When BaVP2 in No. 129 is calculated with PET-OMat-S (machine-learned potential), the enthalpy of formation is -0.79 eV/atom.
We ran PET-OMat-S (machine-learned potential) on BaCaSr2Zn2Bi4 in Cm (+3% biaxial strain in the (001) plane, other dimensions held) and found that its strain energy Es is 13.85 meV atom⁻¹ and its avg. in-plane stress (+ = tension) is 1.973 GPa.
When CaZnSeTe in No. 160 is calculated with WC (remark: doubtful: the gap is so narrow that the bands may be crossed or inverted), the calculated band gap is 0.11 eV.
When Mg5AgIn in No. 123 is calculated with vdW-DF-C09, the enthalpy of formation is -0.09 eV/atom.
When Ag8Ge in I4/mmm is calculated with HSE12, the V/N is 17.7 Å^3/atom.
We ran HSE06 on Cs2AgAuCl5F in No. 42 and found that its enthalpy of formation is -1.28 eV/atom.
When NbV5C2As2 in No. 38 is calculated with PET-OMat-S (machine-learned potential), the enthalpy of formation is -0.51 eV/atom.
We ran HSE06 on V4WC4N in No. 166 (in the unit cell of Ti4WC4N) and found that its density of electronic states g(E) within roughly 0.2 eV on either side of the Fermi level is 0.455 states/eV per atom.
When Ti4VIn3 in I4/mmm (+3% uniaxial strain along [100], other dimensions held) is calculated with LDA, the density of electronic states g(E) within roughly 0.2 eV on either side of the Fermi level is 0.665 states/eV per atom.
When Mg2BeCd3Se6 in P3m1 is calculated with r2SCAN, the enthalpy of formation is -0.96 eV/atom.
We ran MACE-MPA-0 (machine-learned potential) on KIrS2 in No. 166 and found that its elastic tensor component C44 is 26.31 GPa, its Poisson's ratio (Hill) is 0.271, its longitudinal acoustic velocity (polycrystalline average) is 4.386 km s⁻¹, its aggregate shear-wave velocity VS is 2.457 km s⁻¹ and its Debye temperature from elastic wave velocities is 296.2 K.
When FeRh5Ni2 in No. 139 is calculated with PBEsol, the net magnetic moment μ is 0.39 μ_B/atom.
We ran PET-MAD-S 1.6 (machine-learned potential) on SnPbSi4CGe5 in R3 (+0.8% biaxial strain in the (0001) plane) and found that its V/N is 21.7 Å^3/atom.
We ran EV93 on CH4N2Se in No. 26 (applied [100]–[001] shear of +5.4%) and found that its hole effective mass mh* harmonically averaged over directions is 1.335 m_e.
When Li2AgAsI6 in No. 148 is calculated with PBEsol (remark: without LO-TO splitting), the maximum zone-center phonon frequency (no LO-TO splitting) is 246 cm-1.
When V2Ag5 in I4/mmm is calculated with PBEsol, the density of electronic states g(E) within roughly 0.2 eV on either side of the Fermi level is 0.658 states/eV per atom.
We ran HSE06 on LiBSe2 in No. 122 and found that its enthalpy of formation is -0.66 eV/atom.
When BaSb2O6 in No. 162 is calculated with PBE0@PBE, the calculated band gap is 5.49 eV.
When Sn4SbAs2 in No. 5 is calculated with PBEsol, the density of electronic states g(E) within roughly 0.4 eV on either side of the Fermi level is 0.437 states/eV per atom and the energy per atom referenced to the I-42m atomic arrangement is 23.57 meV atom⁻¹.
When Ga2Te5 in No. 87 (uniaxial strain ∥ [100]: +3%) is calculated with HSE06, the calculated band gap is 1.67 eV. In experiments on Ga2Te5 (I4/m), the smallest direct gap is 1.36 eV (film, optical absorption corrected for scattering).
When Ru5NiAl6 in No. 65 is calculated with LDA, the density of electronic states g(E) within roughly 0.4 eV on either side of the Fermi level is 0.618 states/eV per atom.
When Zn3SSeTe in No. 44 (uniaxial strain ∥ [010]: +3%) is calculated with r2SCAN, the calculated band gap is 1.53 eV.
We ran EAM (force field) on Co2Pt2PdNi in No. 99 (under biaxial strain of -0.75% in the (001) plane) and found that its strain energy Es is 0.714 meV atom⁻¹ and its avg. in-plane stress (+ = tension) is -1.199 GPa.
When Nb3VO8 in Pmmm is calculated with r2SCAN, the V/N is 11.5 Å^3/atom.